Computed values

Within r²SCAN, CrOsO6 [P4/mbm] is found to have a lattice parameter a of 5.091 Å, a c-axis lattice parameter of 7.337 Å, a density ρ of 5.907 g/cm3 and a mean distance to the closest neighbouring atom of 1.829 Å. Within GGA-PBE, Zr6CN3 [No. 146] (under uniaxial strain of +2.25% in the [0001] direction) is found to have a lattice parameter a of 5.650 Å, a c-axis lattice parameter of 16.19 Å, a density ρ of 6.694 g/cm3, a mean distance to the closest neighbouring atom of 2.287 Å, a shortest center-to-vertex distance in the Zr coordination polyhedron of 2.281 Å and a first-shell Zr bond distance (max.) of 2.334 Å. Within PBE+U, Tb2MnSbO7 [Imma] is found to have a lattice parameter a of 7.148 Å, a cell parameter along the b axis of 7.492 Å and a c-axis lattice parameter of 10.37 Å. Within rev-vdW-DF2, Ge2BiSb3Te8 [No. 160] (biaxially strained by +1.5% in the (0001) plane) is found to have a lattice parameter a of 4.365 Å, a c-axis lattice parameter of 81.32 Å, a density ρ of 6.461 g/cm3, a mean distance to the closest neighbouring atom of 3.023 Å, a shortest center-to-vertex distance in the Te coordination polyhedron of 2.878 Å and a first-shell Te bond distance (max.) of 3.281 Å. Cs2Au2I3Cl3 [No. 42] (under uniaxial strain of +1.2% in the [001] direction) was studied in GGA-PBE, where its lattice parameter a equals 11.62 Å, its cell parameter along the b axis equals 11.66 Å, its c-axis lattice parameter equals 11.66 Å, its density ρ equals 4.820 g/cm3, its mean distance to the closest neighbouring atom equals 2.787 Å and its shortest center-to-vertex distance in the Au coordination polyhedron equals 2.321 Å. PtNi3Ge4 [Pmc21] (+4.5% uniaxial strain along [100]) was studied in DFT-LDA, where its lattice parameter a equals 7.215 Å, its cell parameter along the b axis equals 5.720 Å, its c-axis lattice parameter equals 5.319 Å, its density ρ equals 10.01 g/cm3, its mean distance to the closest neighbouring atom equals 2.342 Å and its shortest center-to-vertex distance in the Ge coordination polyhedron equals 2.314 Å. Ga2TeSe [No. 164] was studied in PBE+D3(BJ), where its lattice parameter a equals 3.933 Å, its c-axis lattice parameter equals 32.55 Å, its density ρ equals 5.269 g/cm3, its mean distance to the closest neighbouring atom equals 2.517 Å, its shortest center-to-vertex distance in the Te coordination polyhedron equals 2.640 Å and its first-shell Te bond distance (max.) equals 2.641 Å. SrCaAl2O6 (strontium calcium aluminum oxide) [No. 123] (at a pressure of 9 GPa) was studied in GGA-PBE, where its lattice parameter a equals 5.277 Å, its c-axis lattice parameter equals 3.724 Å, its density ρ equals 4.446 g/cm3, its mean distance to the closest neighbouring atom equals 2.017 Å, its shortest center-to-vertex distance in the Ca coordination polyhedron equals 2.616 Å and its first-shell Ca bond distance (max.) equals 2.639 Å. TiMoSi4 (titanium molybdenum silicide) [No. 38] (under uniaxial strain of -1.6% in the [100] direction) was studied in GGA-PBEsol, where its lattice parameter a equals 3.517 Å, its cell parameter along the b axis equals 3.478 Å, its c-axis lattice parameter equals 13.57 Å, its density ρ equals 5.125 g/cm3, its mean distance to the closest neighbouring atom equals 2.478 Å and its shortest center-to-vertex distance in the Si coordination polyhedron equals 2.404 Å. Cs2TlFeF6 [Fm-3m] was studied in DFT-LDA, where its lattice parameter a equals 8.968 Å, its density ρ equals 5.895 g/cm3 and its mean distance to the closest neighbouring atom equals 2.241 Å. In the lab, Cs2TlFeF6 (Fm-3m) shows a = 9.222 Å (cubic elpasolite). Within GGA-PBE, Ni3Fe [C2/m] is found to have a lattice parameter a of 8.302 Å, a cell parameter along the b axis of 2.499 Å, a c-axis lattice parameter of 4.349 Å, a density ρ of 8.666 g/cm3, a mean distance to the closest neighbouring atom of 2.497 Å and a β (conventional cell) of 99.94 °. Within PBE+D3(BJ), MgSnO2 (magnesium tin oxide) [No. 99] (at a pressure of 4 GPa) is found to have a lattice parameter a of 3.828 Å, a c-axis lattice parameter of 4.107 Å, a density ρ of 4.830 g/cm3, a mean distance to the closest neighbouring atom of 2.043 Å, a shortest center-to-vertex distance in the O coordination polyhedron of 1.990 Å and a first-shell O bond distance (max.) of 2.201 Å. Within PBE+U, intermetallic EuOs2Ga10 [No. 63] is found to have a lattice parameter a of 9.510 Å, a cell parameter along the b axis of 10.13 Å and a c-axis lattice parameter of 9.359 Å. Within GGA-PBE, L21 TaRu2Al (at a pressure of 15 GPa) is found to have a lattice parameter a of 6.071 Å, a density ρ of 12.17 g/cm3, a mean distance to the closest neighbouring atom of 2.629 Å, a shortest center-to-vertex distance in the Ta coordination polyhedron of 2.629 Å, a first-shell Ta bond distance (max.) of 2.629 Å and a volume strain εV of -5.332 %. As measured, TaRu2Al (Fm-3m) at ambient pressure has a = 6.13 Å (powder X-ray diffraction). Within PBE+D3(BJ), AuAlI4 (gold aluminum iodide) [No. 166] is found to have a lattice parameter a of 4.092 Å, a c-axis lattice parameter of 38.48 Å, a density ρ of 6.532 g/cm3 and a mean distance to the closest neighbouring atom of 2.900 Å. Within PBE+D3(BJ), In3GaSe2S2 [No. 156] (biaxially strained by +3% in the (0001) plane) is found to have a lattice parameter a of 4.003 Å, a c-axis lattice parameter of 15.95 Å, a density ρ of 4.773 g/cm3, a mean distance to the closest neighbouring atom of 2.582 Å, a shortest center-to-vertex distance in the Se coordination polyhedron of 2.551 Å and a first-shell Se bond distance (max.) of 2.655 Å. Within GGA-PBE, intermetallic W3Ag [No. 10] (biaxially strained by +1% in the (010) plane) is found to have a lattice parameter a of 5.407 Å, a cell parameter along the b axis of 4.460 Å, a c-axis lattice parameter of 5.662 Å, a density ρ of 16.47 g/cm3, a mean distance to the closest neighbouring atom of 2.704 Å and a shortest center-to-vertex distance in the W coordination polyhedron of 2.626 Å. Within GGA-PBE, θ-Al2O3 [No. 12] (biaxially strained by +1% in the (001) plane) is found to have a lattice parameter a of 12.05 Å, a cell parameter along the b axis of 2.971 Å, a c-axis lattice parameter of 5.647 Å, a density ρ of 3.456 g/cm3, a mean distance to the closest neighbouring atom of 1.807 Å and a shortest center-to-vertex distance in the O coordination polyhedron of 1.771 Å. Measurements on Al2O3 (C2/m) find a = 11.86, c = 5.63 Å (powder, X-ray diffraction, on the paper's own axes). Measurements on unstrained Al2O3 (θ, C2/m) find a density of 3.69 g/cm³. Within GGA-PBEsol, Hf3ZrO8 [Pmm2] (+1.6% biaxial strain in the (100) plane) is found to have a lattice parameter a of 3.517 Å, a cell parameter along the b axis of 7.235 Å, a c-axis lattice parameter of 5.224 Å, a density ρ of 9.428 g/cm3, a mean distance to the closest neighbouring atom of 2.054 Å and a shortest center-to-vertex distance in the O coordination polyhedron of 2.043 Å. BaSrTi2O6 (barium strontium titanium oxide) [No. 8] (biaxially strained by +2% in the (001) plane) was studied in GGA-PBEsol, where its lattice parameter a equals 5.690 Å, its cell parameter along the b axis equals 5.681 Å, its c-axis lattice parameter equals 7.748 Å, its density ρ equals 5.525 g/cm3, its mean distance to the closest neighbouring atom equals 2.041 Å and its shortest center-to-vertex distance in the Sr coordination polyhedron equals 2.621 Å. SrEuAl8 [Cmmm] (-4.5% biaxial strain in the (001) plane) was studied in GGA-PBE, where its lattice parameter a equals 5.944 Å, its cell parameter along the b axis equals 10.73 Å, its c-axis lattice parameter equals 6.489 Å, its density ρ equals 3.655 g/cm3, its mean distance to the closest neighbouring atom equals 2.693 Å and its shortest center-to-vertex distance in the Eu coordination polyhedron equals 3.222 Å. Within rev-vdW-DF2, SbBP2 [No. 156] is found to have a lattice parameter a of 3.367 Å, a c-axis lattice parameter of 24.43 Å, a density ρ of 4.039 g/cm3, a mean distance to the closest neighbouring atom of 2.208 Å, a shortest center-to-vertex distance in the P coordination polyhedron of 1.944 Å and a first-shell P bond distance (max.) of 2.557 Å. L12 Pt3Sn [No. 221] was studied in r²SCAN, where its lattice parameter a equals 4.030 Å, its density ρ equals 17.87 g/cm3, its mean distance to the closest neighbouring atom equals 2.849 Å, its shortest center-to-vertex distance in the Pt coordination polyhedron equals 2.849 Å and its first-shell Pt bond distance (max.) equals 2.849 Å. In the lab, it shows a = 4.01 Å (L1_2, 298 K). AuIn3 [C2/m] was studied in GGA-PBEsol, where its lattice parameter a equals 6.179 Å, its cell parameter along the b axis equals 3.576 Å, its c-axis lattice parameter equals 8.829 Å, its density ρ equals 9.532 g/cm3, its mean distance to the closest neighbouring atom equals 2.877 Å and its β (conventional cell) equals 104.8 °.